Calculated properties

- WSnO5 in Pm, sheared by +3.6% between the [100] and [010] axes: PBE (remark: doubtful: the cells may differ in a second way, such as a distortion that only some of them made, so their differences needn't come from the stated change) hole mass (harmonic mean over directions) 2.250 m_e, energy relative to the unstrained cell 1.310 meV/atom
- BiLiCs2I6 in P4/mmm: PET-OMat-S (machine-learned potential) (remark: without LO-TO splitting) highest zone-center phonon frequency 142 cm-1
- fluorite ZrO2, at 6 GPa: PBEsol lattice constant a 5.029 Å, density 6.434 g/cm³, mean distance to the nearest neighbour 2.178 Å, shortest distance from Zr to its first shell of neighbours 2.178 Å, longest distance from Zr to its first shell of neighbours 2.178 Å, change in volume -2.221 %; vs experiment: ZrO2 (cubic, Fm-3m) at ambient pressure: density 5.9 g/cm³ (stabilised with CaO); ZrO2 (fluorite, Fm-3m) at ambient pressure: a = 5.1 Å
- rock-salt LaS: PBE+D3 density of states within about 0.2 eV of the Fermi level 0.475 states/eV per atom, mean Fermi velocity 8.519 10⁵ m/s
- ordered Hg0.5Mg0.5Se in P3m1, 12% unlike-species pairs, P3m1 ordering: PBEsol energy relative to the P63mc order -6.482 meV/atom
- RuRhAg2 in P4/mmm: PBEsol formation energy 0.69 eV/atom
- 2H-SiC in P63mc, input structure: wurtzite (B4): SCAN computed band gap 2.65 eV; vs experiment: band gap 3.2 eV (2H)
- CuCo in P63/mmc: PET-OMat-S (machine-learned potential) (remark: without LO-TO splitting) highest zone-center phonon frequency 265 cm-1
- ZnTe in P6422, (0001) in-plane biaxial strain of +2.25%: MACE-MPA-0 (machine-learned potential) lowest optical phonon at the zone centre (negative if imaginary) 43.93 cm⁻¹
- FeLi2O3 in Cmc21, (100) in-plane biaxial strain of -1%: PBEsol longest distance from Li to its first shell of neighbours 2.000 Å, strain normal to the (100) plane 0.755 %
- Ni5Sc in P6/mmm: MACE-MPA-0 (machine-learned potential) formation energy -0.28 eV/atom
- ordered Si0.125Ge0.875 in Cm, (010) in-plane biaxial strain of -2%: PBE density of states within about 0.2 eV of the Fermi level 0.027 states/eV per atom, energy relative to the unstrained cell 9.194 meV/atom, mean in-plane stress, positive in tension -3.217 GPa
- Pt2NCl in P-4m2: LAK lowest optical phonon at the zone centre (negative if imaginary) 99.39 cm⁻¹
- Sn2LaLiO6 in I-42m: MACE-MPA-0 (machine-learned potential) formation energy -2.23 eV/atom
- HfZrTi2O8 in Pmm2, +3.6% uniaxial strain along [001], other dimensions held: HSE06+D3(BJ)-ATM computed smallest direct gap 3.739 eV
- ZrHfCo4Ge4 in Cmmm: PBE volume 14.7 Å³/atom
- NaAgF2 in P4/mmm: PBEsol density 5.045 g/cm³, mean distance to the nearest neighbour 2.391 Å, lattice constant a 3.409 Å, lattice constant c 4.781 Å, mean distance from the F site to its 6 nearest neighbours 2.404 Å
- Ag6Mo in Fm-3m, uniaxial strain ε = -1% along [111]: MACE-MPA-0 (machine-learned potential) volume 19.5 Å³/atom
- In2NP in P-4m2: PBE formation energy 0.08 eV/atom
- AlBP2 in P-6m2: r²SCAN+rVV10 volume 21.0 Å³/atom
- beta-quartz SiO2: PBE energy relative to the C2221 structure 9.43 meV/atom
- NiAs-type CrSe: HSE06 (remark: not the ground state) net magnetic moment 2.00 μB/atom
- ordered WS0.75Se1.25 in P3m1, 30% unlike-species pairs, P3m1 ordering: LDA computed band gap 0.65 eV
- InTe in P63/mmc, +1.5% uniaxial strain along [11-20]: PBE0 computed band gap 1.30 eV; vs experiment: InTe (P63/mmc): band gap 2.1 eV (film, 1 layer, scanning tunnelling spectroscopy)
- AuLiCl2 in R-3m: SevenNet-0 (machine-learned potential) formation energy -0.83 eV/atom
- SrFeO2 in P4/mmm: PBEsol (remark: without LO-TO splitting) highest zone-center phonon frequency 500 cm-1
- SnNbPb2O6 in Pmm2: PBE density 7.310 g/cm³, mean distance to the nearest neighbour 2.059 Å, lattice constant a 3.964 Å, lattice constant b 8.072 Å, lattice constant c 5.125 Å, mean distance from the Nb site to its 5 nearest neighbours 1.962 Å
- C15 Zn2Zr in Fd-3m: optB88-vdW density of states within about 0.2 eV of the Fermi level 1.272 states/eV per atom
- Sr2HfTiO6 in Pmm2, +1% uniaxial strain along [010]: PBEsol (remark: doubtful) hole mass (harmonic mean over directions) 1.341 m_e
- HfV4C3 in P63/mmc, at 5 GPa: GFN1-xTB (tight binding) (remark: doubtful: it relaxed to a cell whose proportions differ from the given one's by over 8%) volume 10.5 Å³/atom
- Cu2Co in P-3m1, at 4 GPa: optB88-vdW density of states within about 0.2 eV of the Fermi level 0.748 states/eV per atom, mean Fermi velocity 3.990 10⁵ m/s, spin polarisation near the Fermi level -51.51 %, largest spin moment on one atom 1.404 μB
- Sn3TiS8 in R-3m, under uniaxial strain of +3% in the [11-20] direction, other dimensions fixed: PET-MAD-S 1.6 (machine-learned potential) energy relative to the unstrained cell 5.360 meV/atom, uniaxial stress, positive in tension 2.414 GPa